Calculated properties

Crystal	Symmetry	System	Method	Remark	Result	experiment
NbLaCa2O6	R3, No. 146	(0001) in-plane biaxial strain of -1%	r2SCAN	-	cell length a 5.713 Å; c-axis lattice parameter 15.12 Å; volumetric mass density 4.753 g/cc; mean nearest-neighbour distance 2.093 Å; minimum first-shell distance around Nb 1.947 Å; distance from niobium to the furthest atom in its first coordination sphere 2.081 Å	-
FeIr7	Fm-3m	at 15 GPa	r2SCAN	not the ground state	cell length a 7.563 Å; volumetric mass density 21.51 g/cc; mean nearest-neighbour distance 2.674 Å; minimum first-shell distance around Ir 2.674 Å; distance from iridium to the furthest atom in its first coordination sphere 2.674 Å; volume strain εV -3.882 %	-
Cs5H3F2	C2/m, No. 12	(001) in-plane biaxial strain of -1.2%	r2SCAN	-	cell length a 14.35 Å; unit-cell edge length b 4.328 Å; c-axis lattice parameter 10.86 Å; volumetric mass density 3.993 g/cc; mean nearest-neighbour distance 3.052 Å; minimum first-shell distance around Cs 3.017 Å	-
Al3PSb2	P3m1, No. 156	at p = 4.5 GPa	PBEsol	-	cell length a 4.095 Å; c-axis lattice parameter 10.09 Å; volumetric mass density 4.030 g/cc; mean nearest-neighbour distance 2.463 Å; minimum first-shell distance around Sb 2.557 Å; distance from antimony to the furthest atom in its first coordination sphere 2.601 Å	-
alpha-molybdenum(IV) telluride	-	-0.5% uniaxial deformation along [0001]	r2SCAN+rVV10	-	cell length a 3.548 Å; c-axis lattice parameter 14.13 Å; volumetric mass density 7.570 g/cc; mean nearest-neighbour distance 2.724 Å; minimum first-shell distance around Te 2.724 Å; distance from tellurium to the furthest atom in its first coordination sphere 2.724 Å	unstrained MoTe2 (hexagonal, P63/mmc): density 7.7 g/cm³ (298 K); unstrained MoTe2 (P63/mmc): a = 3.52, c = 13.91 Å (single crystal, 100 K, single-crystal X-ray diffraction)
Hg2Cd2MgSe5	I-4m2, No. 119	-	HSE06	-	cell length a 4.333 Å; c-axis lattice parameter 30.51 Å; volumetric mass density 6.060 g/cc; mean nearest-neighbour distance 2.641 Å; minimum first-shell distance around Se 2.588 Å; distance from selenium to the furthest atom in its first coordination sphere 2.671 Å	-
Mo2SSeTe2	R3m	-	r2SCAN+rVV10	-	cell length a 3.390 Å; c-axis lattice parameter 40.03 Å; volumetric mass density 6.979 g/cc; mean nearest-neighbour distance 2.561 Å; minimum first-shell distance around Se 2.534 Å; distance from selenium to the furthest atom in its first coordination sphere 2.534 Å	-
aluminium tetraoxycarbide (Al4CO4)	Cmc21, No. 36	+2% uniaxial deformation along [010]	r2SCAN	-	cell length a 5.712 Å; unit-cell edge length b 8.709 Å; c-axis lattice parameter 9.042 Å; volumetric mass density 2.716 g/cc; mean nearest-neighbour distance 1.803 Å; minimum first-shell distance around C 1.897 Å	Al4CO4 (Cmc21): a = 5.76, b = 8.537, c = 9.121 Å (diffraction, on the paper's own axes)